DFT results

crystal, space group, case, method, result, experimental value
orthorhombic Cs2S3, Cmc2_1, -, r²SCAN+rVV10, heat of formation -1.0 eV/atom, -
tetragonal InKSnTe4, I-4, -, r2SCAN, atomic volume 42 Å3/atom, -
defect chalcopyrite CdGa2Se4, -, -, HSE06, computed minimum direct band gap 2.44 eV, "smallest direct gap = 2.32 eV (thiogallate, 300 K, allowed transition, optical)"
tetragonal BaIr5P2V, P4/mmm, -, r2SCAN, net spin moment 0.0 Bohr magnetons per atom, -
Cs2CuO2, Ibam, -, r²SCAN+rVV10, atomic volume 22 Å3/atom, Cs2CuO2 (I4/mmm): volume = 23.03 Å³/atom (diffraction)
monoclinic IrKPt2S6, C2/m, -, HSE06, computed band-gap energy 2.2 eV, -
Li2CoTcO4, C2, "double counting: following, kelvin: 600", "PBEsol+DMFT at 600 K, paramagnetic", largest screened local moment along one axis from paramagnetic DMFT 2.8 μB; largest unscreened (instantaneous) local moment along one axis within DMFT 2.87 μB, -
rhombohedral MgO3Te, R-3, -, vdW-DF3-opt2, computed band gap Eg of an isolated single layer 3.96 eV, -
orthorhombic As2Ba2Be, Pnnm, -, r2SCAN, net spin moment 0.0 Bohr magnetons per atom, -
Li3Cu3V2O8, P1, -, r2SCAN, atomic volume 11 Å3/atom, -
orthorhombic B2OsW2, Cmmm, without spin polarization, r2SCAN, bulk elastic modulus 360 GPa, -
orthorhombic B4Nb3Ta, Pmm2, -, r2SCAN, atomic volume 11 Å3/atom, -
trigonal AlBe4C2N, P-3m1, -, r2SCAN, atomic volume 8 Å3/atom, -
tetragonal Na4S4Sn, P-42_1c, -, r²SCAN+rVV10, heat of formation -1.2 eV/atom, -
monoclinic IK5O6, Cm, -, PBE, net spin moment 0.0 Bohr magnetons per atom, -
tetragonal Be2MgMnTe4, I-42m, -, r²SCAN+rVV10, net spin moment 0.0 Bohr magnetons per atom, -
orthorhombic B4Os2Ta5, Immm, -, PBE, heat of formation -0.6 eV/atom, -
orthorhombic B3IrNb3, Cmcm, -, PBE, volumetric mass density 9.97 g/cm^3; formation energy with respect to competing phases 36 meV atom⁻¹; cohesive energy per atom 7.45 eV/atom; DOS at EF 0.31 per eV per atom, -
monoclinic CaMnN3Sr, Cc, -, r2SCAN, net spin moment 0.0 Bohr magnetons per atom, -
monoclinic BrClIr2Se2, P2/m, start: r²SCAN, G₀W₀@r²SCAN, minimum direct G0W0 band gap (r2SCAN starting point) 2.14 eV; smallest vertical gap minus band gap by single-shot GW on r2SCAN orbitals 0.22 eV, -
MnClF, Pmn21, -, r²SCAN+U+rVV10, atomic volume 17 Å3/atom, -
orthorhombic PdSn3, Cmce, -, r2SCAN, atomic volume 23 Å3/atom, volume = 22.45 Å³/atom (diffraction)
cubic Cl6Cu4PV, F-43m, -, r²SCAN+U, atomic volume 23 Å3/atom, -
hexagonal B2Os3Th, P6/mmm, compare: mixture, PBE, band-gap energy calculated with the Perdew–Burke–Ernzerhof functional 0.00 eV, "B2Os3Th (orthorhombic): band gap = 0 eV (a metal, no gap)"
tetragonal CrNpO6, P4_2/m, -, PBEsol, max. atomic moment 0.67 μB; saturation magnetization 0.07 T; absolute value of the spin polarization at EF 100 %; energy gain of the FM state over the most stable alternative spin configuration 15 meV per magnetic atom, -
orthorhombic GaH2MnO4, Fdd2, -, "PBE, unrelaxed", average altermagnetic spin splitting (PBE) 0.084 eV; maximum altermagnetic spin splitting (PBE) 0.23 eV; largest on-site moment m_max in GGA-PBE 3.13 μB, -
LiCu5Si2, P4/mmm, compare: mixture, BEEF-vdW, DFT formation energy E_form (BEEF-vdW) -0.095 eV/atom; BEEF-vdW ensemble standard deviation of the formation energy 0.077 eV/atom; ensemble error estimate for the energy with respect to the mixture of competing phases 28 meV atom⁻¹; share of ensemble functionals that energetically favor it over the mixture of competing phases 13 %, -
orthorhombic B8MoTa3, Fmmm, -, r2SCAN, atomic volume 9 Å3/atom, -
K3ReO5, R-3, -, r2SCAN, computed band-gap energy 0.3 eV, -
CuN3, Cmcm, -, r²SCAN+rVV10, volumetric mass density 3.64 g/cm^3; formation energy with respect to competing phases 570 meV atom⁻¹; cohesive energy per atom 4.09 eV/atom, CuN3 (I41/a): density = 3.35 g/cm³
orthorhombic B5CeTa4, Cmcm, -, PBE, net spin moment 0.0 Bohr magnetons per atom, -
monoclinic FNO2Si2, Cc, -, optB86b-vdW, computed band-gap energy 5.3 eV, -